Computed values

We ran HSE on ordered In0.75Ga0.25As (Amm2) and found that its calculated electronic band gap is 0.5 eV. Measurements on In0.75Ga0.25As (alloy, F-43m) find a band gap of 0.57 eV (13 K, photoluminescence).
When Ta substituting for Zr (site 4 of 6) in Zr10IrSb5 (C2) (1 in 20) is calculated with HSE, the ΔE_sub is 1.2 eV.
When neutral antisite Nb on the W sublattice (NbW) (next to 1 Mo, 4 Nb, 3 Ta and 6 W) in TaNb3W3Mo (R3m) (32-atom cell, from the pure elements) is calculated with MACE-MPA-0 (machine-learned potential), the formation energy is 0.2 eV.
When Zn on the Cu site (ZnCu) in KCuH2 (I-42d) (1 in 8) is calculated with HSE, the calculated widest band gap in the vicinity of the Fermi level is 3.346 eV and the calculated energy separation between the highest filled and lowest empty states is 0.000 eV.